DFT-HSE06 gives Ga₃In₄As₄Sb₃ (R3m, rhombohedral) ((0001) biaxial strain, ε∥ = +2%, ε⊥ = 0) a computed min. direct gap of 0.195 eV.

r2SCAN0 predicts that brannerite-type ZnV2O6 (C2/m) (-3% biaxial strain in the (010) plane) has a computed min. direct gap of 4.554 eV. Experimentally, unstrained ZnV2O6 (C2/m) has a smallest direct gap of 2.6 eV (powder, diffuse reflectance).

PBE0 predicts that BeCN₂ (I4̄2d, tetragonal) ((001) in-plane biaxial strain of +0.75%) has a computed min. direct gap of 6.714 eV.

r2SCAN-L gives the lutetium copper oxide LuCuO₃ (Pbcm, orthorhombic) (strained +0.75% in shear between [010] and [001]) a computed min. direct gap of 1.088 eV.

DFT-HSE06 predicts that CSe₂ (Pa3̄, cubic) (at 0.5 gigapascals) has a computed min. direct gap of 3.179 eV and an orientationally averaged effective hole mass (harmonic average) of 1.005 m0.

DFT-HSE06 gives ZnSnSSe (P6₃mc, hexagonal) a computed min. direct gap of 1.436 eV.

DFT-HSE06 predicts that ilmenite-type MgGeO₃ (+1% [0001] uniaxial strain) has a computed min. direct gap of 6.114 eV, an orientationally averaged effective hole mass (harmonic average) of 1.532 m0, an energy difference ΔE with respect to the unstrained lattice of 0.753 meV/atom and a uniaxial tensile stress (negative in compression) of 2.865 GPa. Experiment gives unstrained MgGeO3 (Pbca) an optical gap of 5.68 eV (polycrystal, 295 K, diffuse reflectance).

GW (G0W0 from PBEsol) gives cubic perovskite BaTiO₃ (at 8 gigapascals) a computed min. direct gap of 3.337 eV. Experimentally, BaTiO3 (Pm-3m) at ambient pressure has a band gap of 3.41 eV (thermal gap from high-temperature equilibrium conductivity (above 600 C), conductivity minimum vs PO2).

AM05 gives chalcopyrite AgGaS2 (I-42d) a computed min. direct gap of 0.994 eV. Experiment gives it a band gap of 2.73 eV.

DFT-PBEsol gives scheelite-type YVO₄ a computed min. direct gap of 2.720 eV. Experimentally, YVO4 (I41/amd) has a band gap of 3.8 eV.

DD-r2SCANH predicts that C2H6N10S2 (P-1) has a computed min. direct gap of 4.669 eV.

DD-RSH-CAM gives CdH₂F₄ (Fddd, orthorhombic) a computed min. direct gap of 11.00 eV.

N12-SX gives cubic Ba₂BiTaO₆ a computed min. direct gap of 3.914 eV. As measured, Ba2BiTaO6 (R-3) has a band gap of 3.2 eV (film, 40 nm, optical absorption).

DFT-PBEsol predicts that monoclinic BaBiO₃ (C2/m, monoclinic) (remark: doubtful: the gap is so narrow that the bands may be crossed or inverted) has a computed min. direct gap of 1.040 eV.

TASK gives Bi2OS2 (P4/nmm) a computed min. direct gap of 1.612 eV. In experiments on it, the optical gap is 0.99 eV (from a Tauc plot that assumes a direct transition, at an unstated temperature, by diffuse reflectance, on a powder).

DFT-HSE06 predicts that Pt₂Ge₂TeSe (P2₁, monoclinic) (+2% [010] uniaxial strain) has a computed min. direct gap of 1.007 eV, an energy difference ΔE with respect to the unstrained lattice of 5.503 meV/atom and a uniaxial tensile stress (negative in compression) of 4.492 GPa.